Calculated properties

Al₃FeCo₂Ni₂ (space group I4mm, No. 107); DFT-PBEsol; unit-cell edge length a: 4.047 Å; lattice parameter c: 11.16 Å
HfTiN2 (space group P4/mmm); DFT-PBEsol; unit-cell edge length a: 3.104 Å; lattice parameter c: 4.372 Å; theoretical density: 10.03 g/cm3; mean nearest-neighbour distance: 2.186 Å; shortest interatomic distance: 2.186 Å
Nb₂W₃Mo₂ (space group Fmm2, No. 42), Ta on the Mo site (site 1 of 2), 12.5% Ta-doped; DFT-PBE; unit-cell edge length a: 3.200 Å; cell parameter along the b axis: 4.546 Å; lattice parameter c: 31.98 Å; average bond length at the dopant site (8 nearest neighbors): 2.770 Å; volumetric strain based on volume per atom: 0.428 %
2H ε-gallium selenide, Ge on the Ga site (site 1 of 2), 2.78% Ge-doped; PBE+D3(BJ); unit-cell edge length a: 3.783 Å; lattice parameter c: 15.82 Å; average bond length at the dopant site (4 nearest neighbors): 2.530 Å; volumetric strain based on volume per atom: 0.252 %
TiNbRu₂ (space group Fm3̄m, No. 225); DFT-PBEsol; unit-cell edge length a: 6.187 Å
pyrite-type nickel disulfide; DFT-PBEsol; unit-cell edge length a: 5.522 Å; theoretical density: 4.846 g/cm3; mean nearest-neighbour distance: 2.172 Å [observed: a = 5.688 Å (powder), density = 4.435 g/cm³ (300 K)]
AuGa (space group C2, No. 5); DFT-PBEsol; unit-cell edge length a: 3.552 Å; cell parameter along the b axis: 7.402 Å; lattice parameter c: 2.815 Å; theoretical density: 11.96 g/cm3; mean nearest-neighbour distance: 2.655 Å; mean Au–neighbor distance (8 nearest neighbors): 2.713 Å
Mn2CrO4 (space group C2/c), N substituting for O (next to 2 Cr and 2 Mn), 1 in 16; DFT-r2SCAN; unit-cell edge length a: 8.313 Å; cell parameter along the b axis: 8.315 Å; lattice parameter c: 5.990 Å; average bond length at the dopant site (4 nearest neighbors): 1.970 Å; volumetric strain based on volume per atom: -0.976 %
ZnO (zinc oxide) (space group I4/mmm, No. 139), Fe on the Zn site, 6.25% Fe doping, -0.8% biaxial strain in the (001) plane; DFT-PBEsol; unit-cell edge length a: 2.998 Å; lattice parameter c: 4.328 Å; average bond length at the dopant site (6 nearest neighbors): 2.115 Å; volumetric strain based on volume per atom: 0.294 %
ordered InSb₀.₅As₀.₅ (space group P4̄m2, No. 115); DFT-PBEsol; unit-cell edge length a: 4.454 Å; lattice parameter c: 6.326 Å
PbSi₃C₄ (space group P4̄3m, No. 215); DFT-PBEsol; unit-cell edge length a: 4.573 Å; theoretical density: 5.896 g/cm3; mean nearest-neighbour distance: 1.956 Å; mean Pb–neighbor distance (4 nearest neighbors): 2.169 Å
MoSeS (molybdenum sulfide selenide) (space group C2/m, No. 12); r²SCAN+D3(BJ); unit-cell edge length a: 26.04 Å; cell parameter along the b axis: 3.235 Å; lattice parameter c: 5.591 Å; theoretical density: 5.955 g/cm3; mean nearest-neighbour distance: 2.440 Å; conventional unit cell angle β: 101.3 °
PtPdSi (space group F4̄3m, No. 216); DFT-PBE; unit-cell edge length a: 5.734 Å; theoretical density: 11.61 g/cm3; mean nearest-neighbour distance: 2.483 Å; shortest interatomic distance: 2.483 Å
Hf₂TiMoSi₄ (space group Pm, No. 6), Al on the Si site (site 4 of 4), 1-in-16 replacement; DFT-PBE; unit-cell edge length a: 5.112 Å; cell parameter along the b axis: 3.756 Å; lattice parameter c: 6.663 Å; average bond length at the dopant site (9 nearest neighbors): 2.676 Å; volumetric strain based on volume per atom: 0.672 %
In2Ga3Sb5 (space group Cm), Mg substituting for In (site 2 of 2), 1 in 6; DFT-r2SCAN; unit-cell edge length a: 7.693 Å; cell parameter along the b axis: 4.449 Å; lattice parameter c: 18.42 Å; average bond length at the dopant site (4 nearest neighbors): 2.748 Å; volumetric strain based on volume per atom: -0.906 %
ordered Hg₀.₂₅Zn₀.₇₅S (space group P3m1, No. 156); DFT-r2SCAN; unit-cell edge length a: 3.881 Å; lattice parameter c: 25.80 Å